{"compound": "LaYRhGe", "space_group": "No. 38", "method": "PET-MAD-S 1.6 (machine-learned potential)", "atomic volume [A^3/atom]": 23.8}
{"compound": "Ti₃ReNi₂", "space_group": "No. 123", "method": "HSE06 hybrid DFT", "atomic volume [A^3/atom]": 13.9}
{"compound": "rock-salt GeSe", "space_group": "Fm-3m", "method": "HSE06 hybrid DFT", "atomic volume [A^3/atom]": 22.3, "lab value": "GeSe (Pnma): volume = 22.91 Å³/atom (diffraction)"}
{"compound": "Y₂O₃", "space_group": "No. 12", "method": "DFT (PBEsol)", "atomic volume [A^3/atom]": 13.3, "lab value": "Y2O3 (Ia-3): volume = 14.81 Å³/atom (diffraction)"}